Simulation summary

When palladium silicide (Pd2Si) (space group P63/mmc) (at 20 GPa) is calculated with DFT (PBEsol), the density of states N(E) averaged over approximately EF ± 0.2 eV is 0.393 states/eV per atom.
When TaCo2 intermetallic (space group Fd-3m) is calculated with MS0, the theoretical band gap Eg is 0.00 eV.
When Zr3TaGa2 intermetallic (space group P-3m1) is calculated with HSE06 hybrid DFT (remark: doubtful: it includes the strain energy of another functional's geometry), the E_form is -0.45 eV atom⁻¹.
We ran DFT (PBEsol) on V4Co4SiGe3 (space group P-43m) (remark: doubtful) and found that its mh* (harmonic average over directions) is 1.406 mₑ.
We ran DFT (PBEsol) on rhodium silver germanide (Rh2AgGe) (space group Fm-3m) and found that its minimum optical phonon frequency ω_min at the Γ point (imaginary modes negative) is 152.4 cm⁻¹.
We ran HSE12s on NiAs-type NbS (space group P63/mmc) (at 5 GPa) and found that its volume per atom is 14.8 A^3/atom. In the lab, NbS (P63/mmc) at ambient pressure shows a volume of 15.42 Å³/atom (diffraction).
When In7AlAs2Sb6 (space group Pm) (on the lattice of Ga7AlAs2Sb6) is calculated with r2SCAN+D4 (remark: doubtful: the cells may differ in a second way, such as a distortion that only some of them made, so their differences needn't come from the stated change), the theoretical band gap Eg is 0.47 eV.
We ran DFT (PBEsol) on Au8AgIn2 intermetallic (space group C2/m) and found that its volume per atom is 17.7 A^3/atom.
We ran PET-MAD-S 1.6 (machine-learned potential) on ordered BeAg2Si0.5Ge0.5S4 (space group Amm2) and found that its E_form is -0.58 eV atom⁻¹.
We ran PET-MAD-S 1.6 (machine-learned potential) on copper lanthanum yttrium sulfide (Cu2LaYS4) (space group I-4m2) (remark: without LO-TO splitting) and found that its highest optical phonon frequency at Γ is 297 cm⁻¹.
We ran r2SCAN meta-GGA on rhombohedral BiFeO3 (space group R3c) (+1% biaxial strain in the (11-20) plane) and found that its net magnetic moment μ is 0.00 μ_B/atom. Experiment gives BiFeO3 (perovskite) a saturation moment per atom of 0.01 μB (in a saturating field, 5 K, weak ferromagnetism of canted antiferromagnet, epitaxial film, SQUID magnetometry).
We ran SevenNet-0 (machine-learned potential) on TiFe2Zn intermetallic (space group P4/mmm) (remark: doubtful: it relaxed to a cell whose proportions differ from the given one's by over 8%) and found that its volume per atom is 12.4 A^3/atom.